Crystal, Space group, Case, Theory, V/N [A^3/atom], expt.
STe₃W₂, Cm, -, vdW-DF2, 27.0, -
Pt3ZnGa2, P4/mmm, -, PET-OMat-S (machine-learned potential), 15.1, -
V-Pd-Zn compound VPd₂Zn, Cmmm, -, DFT (r2SCAN), 13.9, -
1T-PdSe2, P-3m1, at 4 GPa, optPBE-vdW, 19.7, PdSe2 (Pbca) at ambient pressure: volume 21.20 Å³/atom (diffraction)